DFT results

rhombohedral Sc<sub>2</sub>SnN (11-20) surface (R-3m), 6.5 Å thin film by optB88-vdW -> E<sub>vac</sub> − E<sub>F</sub> 3.4 eV
trigonal Sr<sub>3</sub>TaTi<sub>2</sub>O<sub>9</sub> (P-3m1), point defect Ta<sub>Sr</sub><sup>0</sup> (site 1 of 2), 45-atom supercell, referenced to the pure elements by r²SCAN+SOC (remark: doubtful: it includes the strain energy of another functional's geometry) -> defect formation energy 6.7 eV
orthorhombic RbAuS<sub>2</sub> (100) surface (Cmcm), 5.7 Å thin film by PBEsol -> ionisation energy 4.0 eV
RbO4Br (Pnma), (100) surface, 9.4 Å film by PBEsol -> theoretical minimum direct band gap 3.311 eV
trigonal YSc<sub>4</sub>InN<sub>6</sub> (P3m1), point defect V<sub>N</sub><sup>0</sup> (site 1 of 6), 36-atom supercell by HSE06 -> theoretical largest spacing between adjacent energy levels near the Fermi level 0.816 eV, theoretical ε(lowest unoccupied) − ε(highest occupied) 0.000 eV
tetragonal YPt<sub>2</sub>Ge<sub>2</sub> (P4/nmm), point defect V<sub>Pt</sub><sup>0</sup> (4-fold site), 30-atom supercell by HSE06 -> density of states N(E) averaged over approximately E<sub>F</sub> ± 0.4 eV 0.390 states/eV per atom
hexagonal CdTe by PBE0@PBE -> theoretical minimum direct band gap 2.088 eV; vs experiment: CdTe (P63mc): band gap = 1.47 eV (film, UV-Vis absorption)
rhombohedral BaPdGe<sub>2</sub> (11-20) surface (R-3m), 8.6 Å thin film by WC -> theoretical E<sub>gap</sub> 0.0 eV
tetragonal Ni<sub>8</sub>In (100) surface (I4/mmm), 7.6 Å thin film by LDA -> E<sub>vac</sub> − E<sub>F</sub> 4.5 eV
Pt2Te (P63/mmc) by WC -> theoretical E<sub>gap</sub> 0.0 eV
orthorhombic LaYO3 (Pnma), Ca substituting for Y, 1 in 8 by HSE06 -> total magnetization of the cell 1 μB
monoclinic TiNbS<sub>4</sub> (P2/m) by r²SCAN+rVV10 -> theoretical E<sub>gap</sub> 0.0 eV
monoclinic InGaNAs (Cm) by r2SCAN -> closest atom–atom distance 2.045 Å
monoclinic NaLiTaNbTe<sub>4</sub> (C2/m) by SOGGA (remark: doubtful: it includes the strain energy of another functional's geometry) -> E<sub>form</sub> -0.6 eV per atom
ZrMo2ReS8 (Pmm2) by rVV10 -> density of states N(E) averaged over approximately E<sub>F</sub> ± 0.4 eV 0.474 states/eV per atom
Ba2WO5 (Pnma), Se substituting for O (site 3 of 4), 1 in 20 by PBEsol -> substitutional energy 3.9 eV
cubic Li<sub>2</sub>Cu<sub>6</sub>ZrTiTe<sub>8</sub> (F-43m) by WC -> effective mass of electrons 1.35 mₑ
monoclinic Y<sub>4</sub>OsBr<sub>4</sub> (C2/c), point defect Re<sub>Os</sub>, sublattice concentration 1/4 by B3LYP (remark: doubtful) -> theoretical largest spacing between adjacent energy levels near the Fermi level 0.975 eV, total magnetization of the cell 1 μB
Cu7Al3 (C2/m), (100) surface, 12.8 Å film by r2SCAN -> mean nearest-neighbour distance 2.500 Å, film thickness (nucleus to nucleus) 11.31 Å, closest atom–atom distance 2.436 Å
tetragonal Zr<sub>5</sub>Ga<sub>3</sub> (101) surface (I4/mcm), 9.5 Å thin film by HSE06 -> density of states N(E) averaged over approximately E<sub>F</sub> ± 0.2 eV 0.770 states/eV per atom
monoclinic Rb<sub>2</sub>LaBiS<sub>4</sub> (P2/m), point defect Ca<sub>La</sub>, sublattice concentration 1/4 by r2SCAN -> unit cell dimension a 7.289 Å, b lattice parameter 4.219 Å, c-axis length 8.056 Å, average nearest-neighbor distance at the 6-coordinate dopant site 2.878 Å, volume change per atom -1.160 %
FeCo3 (P-3m1), (10-10) surface, 4.2 Å film by PBEsol -> magnetic moment per atom 2.0 μB per atom
Ca4MgIn3 (R-3m), Ag substituting for Mg, 1 in 4 by HSE06 -> substitutional energy -0.2 eV
TiMn2Ga3, (100) film, about 8 Å thick ({110} on the underlying tetragonal axes), with Sn for the outermost Ga by SOGGA -> E<sub>vac</sub> − E<sub>F</sub> 4.0 eV
rhombohedral LiFeHf<sub>2</sub>O<sub>6</sub> (R3) by TPSSh -> magnetic moment per atom 0.5 μB per atom
hexagonal WAl<sub>5</sub> (P6<sub>3</sub>22) by MS2 -> density of states N(E) averaged over approximately E<sub>F</sub> ± 0.4 eV 0.191 states/eV per atom
6H-ZnS, point defect Ti<sub>Zn</sub> (site 1 of 3), sublattice concentration 1/18 by HSE06 (remark: doubtful) -> theoretical largest spacing between adjacent energy levels near the Fermi level 1.617 eV; vs experiment: undoped ZnS (6H, P63mc): band gap = 3.84 eV
orthorhombic La<sub>3</sub>In<sub>2</sub> (Immm) by mBEEF (remark: doubtful: it includes the strain energy of another functional's geometry) -> E<sub>form</sub> -0.5 eV per atom
tetragonal ScFe<sub>4</sub>Si<sub>2</sub> (P4<sub>2</sub>/mnm), point defect Si<sub>Fe</sub><sup>0</sup>, 28-atom supercell by PBEsol+DMFT -> max. long-lived d moment (PM state) 0.853 μB, largest unscreened (instantaneous) d-shell local moment 1.907 μB
rhombohedral Ti<sub>2</sub>Fe<sub>3</sub>Sb<sub>2</sub> (11-20) surface (R3m), 6.3 Å thin film by HSE06 -> theoretical E<sub>gap</sub> 0.5 eV
tetragonal Ga<sub>2</sub>Al (001) surface (P4/mmm), 6.1 Å thin film by r2SCAN -> surface energy per unit area 0.7 J/m2
orthorhombic Sr<sub>2</sub>Ta<sub>2</sub>O<sub>7</sub> (Cmcm), point defect Y<sub>Sr</sub> (12-fold site), sublattice concentration 1/8 by rev-vdW-DF2 (remark: doubtful: it includes the strain energy of another functional's geometry) -> substitutional energy 0.8 eV